First-principles data

r²SCAN predicts that TiAl3-type HfGa3 has a formation energy of -0.41 eV/atom. Experiment gives it a formation enthalpy of -169.6 kJ/mol (298 K, direct synthesis calorimetry).
r²SCAN predicts that neptunium antimonide (NpSb) (space group P4/mmm) has a formation energy of -0.79 eV/atom.